First-principles data

Q: What does AM05 give for tetragonal W5Mo [P4/mmm, No. 123]?
A: The mean atomic volume is 16 Å³ per atom.

Task: estimate the GGA-PBEsol result for orthorhombic ordered HgSi0.25Ge0.75 [Pmm2, No. 25].
Answer: mean atomic volume 26 Å³ per atom

Q: What does GGA-PBEsol give for VB2 [R-3m]?
A: The mean atomic volume is 8 Å³ per atom.
As measured, VB2 (P6/mmm) has a volume of 7.82 Å³/atom (diffraction).

Task: estimate the GGA-PBEsol result for triclinic Sc4Al3GaO12 [P-1, No. 2].
Answer: mean atomic volume 9 Å³ per atom

Task: estimate the r²SCAN result for tetragonal Sc3HfCu2 [P4/mmm, No. 123].
Answer: mean atomic volume 19 Å³ per atom

Q: What does rigid-ion Morse (force field) give for rhombohedral MgAl2GeO6 [R3, No. 146]?
A: The mean atomic volume is 9 Å³ per atom.

Task: estimate the SCAN+rVV10 result for half-Heusler ScPtSb (-3% biaxial strain in the (110) plane).
Answer: mean atomic volume 20 Å³ per atom

Task: estimate the PET-OMAD-S (machine-learned potential) result for monoclinic Mg2Hg4SeS5 [Cm, No. 8].
Answer: mean atomic volume 25 Å³ per atom

Task: estimate the rev-vdW-DF2 result for cubic FeRhCoSi [F-43m, No. 216] (+1% uniaxial strain along [001]).
Answer: mean atomic volume 12 Å³ per atom

Q: What does LDA give for orthorhombic TaIrSi2 [Pmc21, No. 26]?
A: The mean atomic volume is 14 Å³ per atom.

Task: estimate the PET-OMat-S (machine-learned potential) result for Ce2N2Se [P-3m1].
Answer: mean atomic volume 19 Å³ per atom

Task: estimate the PET-OMat-S (machine-learned potential) result for orthorhombic PtRhB2 [F222, No. 22].
Answer: mean atomic volume 14 Å³ per atom

Task: estimate the SCAN result for B2 PdCu [Pm-3m, No. 221].
Answer: mean atomic volume 13 Å³ per atom
Experimentally, it has a volume of 13.34 Å³/atom (diffraction).

Q: What does rVV10 give for monoclinic SnPtS2Se2 [C2/m, No. 12] (+0.8% uniaxial strain along [001])?
A: The mean atomic volume is 24 Å³ per atom.

Task: estimate the HSE result for rhombohedral CaNi3 [R-3m, No. 166] (remark: doubtful: the cells may be in different spin or electronic states, so their differences needn't come from the stated change).
Answer: mean atomic volume 17 Å³ per atom

Q: What does HSE give for orthorhombic Sr2BeP2 [Cmc21, No. 36]?
A: The mean atomic volume is 25 Å³ per atom.